Calculated properties

When tetragonal CdMnSi [P4/nmm, no. 129] is calculated with r2SCAN+rVV10, the V/N is 16 Å³/atom.
When rhombohedral Ba<sub>6</sub>O<sub>15</sub>Pd<sub>5</sub> [R32, no. 155] is calculated with PET-OMat-S (machine-learned potential), the V/N is 16 Å³/atom.
We ran GGA-PBEsol on cubic F<sub>3</sub>InNb [Pm-3m, no. 221] and found that its V/N is 15 Å³/atom.
We ran EAM (force field) on Mo2Ag3Co3 [Amm2] (-3% uniaxial strain along [010]) and found that its V/N is 15 Å³/atom.
We ran r²SCAN on monoclinic LaO<sub>8</sub>Ta<sub>2</sub>Y [P2, no. 3] and found that its V/N is 13 Å³/atom.
We ran GGA-PBEsol on trigonal CaGe<sub>2</sub>S<sub>3</sub> [P-3m1, no. 164] and found that its V/N is 20 Å³/atom.
When trigonal Ga<sub>4</sub>NP<sub>3</sub> [P3m1, no. 156] (uniaxially strained by +2% along [1-100]) is calculated with r²SCAN, the V/N is 18 Å³/atom.
When orthorhombic Cd<sub>5</sub>Se<sub>4</sub>SnTe<sub>2</sub> [Pmm2, no. 25] is calculated with GGA-PBEsol, the V/N is 25 Å³/atom.
We ran WC on zinc-blende BeSe and found that its V/N is 17 Å³/atom.
We ran HSE06+D3 on triclinic C<sub>4</sub>H<sub>8</sub>N<sub>2</sub>O<sub>2</sub>S [P-1, no. 2] and found that its V/N is 10 Å³/atom. As measured, it has a volume of 9.64 Å³/atom (173 K, diffraction).
We ran optPBE-vdW on trigonal Hf<sub>3</sub>Se<sub>3</sub>Te<sub>5</sub>Zr [P3m1, no. 156] (at 4 GPa) and found that its V/N is 27 Å³/atom.
When monoclinic AsNi<sub>2</sub>PdTe [P2<sub>1</sub>/m, no. 11] is calculated with GGA-PBEsol, the V/N is 16 Å³/atom.
We ran GGA-PBEsol on CsCl-type AlFe (biaxially strained by -0.8% in the (111) plane) and found that its V/N is 11 Å³/atom. As measured, unstrained AlFe (Pm-3m) has a volume of 12.32 Å³/atom (diffraction).
When orthorhombic Ge<sub>4</sub>Ni<sub>4</sub>Zr<sub>3</sub> [Immm, no. 71] (biaxially strained by -1.2% in the (001) plane) is calculated with r²SCAN, the V/N is 15 Å³/atom.
When orthorhombic SSe<sub>2</sub>TeZn<sub>4</sub> [C222, no. 21] is calculated with r²SCAN, the V/N is 23 Å³/atom.
We ran r²SCAN on tetragonal Co<sub>2</sub>MnPd<sub>9</sub> [P4/mmm, no. 123] and found that its V/N is 14 Å³/atom.